Within TM, InPS₄ in I4̄, No. 82 (under uniaxial strain of +1% in the [001] direction) is found to have a volume per atom of 23.6 Å3/atom. Measurements on unstrained InPS4 (I-4) find a volume of 23.87 Å³/atom (diffraction).
Hg₃Sb₂Br₂ in P1̄, No. 2 was studied in rVV10, where its volume per atom equals 35.4 Å3/atom.
Pt (platinum) in P6₃/mmc, No. 194 was studied in PET-MAD-S 1.6 (machine-learned potential), where its volume per atom equals 15.5 Å3/atom. Experimentally, Pt (Fm-3m) has a volume of 15.09 Å³/atom (diffraction).
Within r2SCAN meta-GGA, CsI in Fm-3m is found to have a volume per atom of 59.2 Å3/atom. Experimentally, CsI (Pm-3m) has a volume of 47.62 Å³/atom (diffraction).
MAX-phase Zr₂InN (+1.5% equibiaxial strain in (0001)) was studied in DFT (PBEsol), where its volume per atom equals 17.3 Å3/atom.
Within r2SCAN+D3(BJ), ScI3 in R-3 (-3% biaxial strain in the (0001) plane) is found to have a volume per atom of 36.4 Å3/atom.
ScB₃N₄ in P4̄m2, No. 115 was studied in GFN1-xTB (tight binding), where its volume per atom equals 7.1 Å3/atom.
Within r2SCAN meta-GGA, KMgCuSe₂ in P2/c, No. 13 is found to have a volume per atom of 26.4 Å3/atom.
CsRbAs₂F₈ in C2, No. 5 was studied in DFT-LDA, where its volume per atom equals 18.1 Å3/atom.
LaYTl₂Te₂S₂ in P2/m, No. 10 was studied in r2SCAN meta-GGA, where its volume per atom equals 33.0 Å3/atom.
BaIrSiO₆ in P312, No. 149 (under uniaxial strain of +2% in the [112̄0] direction) was studied in DFT (PBEsol) (remark: doubtful), where its volume per atom equals 13.7 Å3/atom.
ScBrI₂ in P2₁/m, No. 11 was studied in PET-OMat-S (machine-learned potential) (remark: doubtful: it relaxed to a cell whose proportions differ from the given one's by over 8%), where its volume per atom equals 49.2 Å3/atom.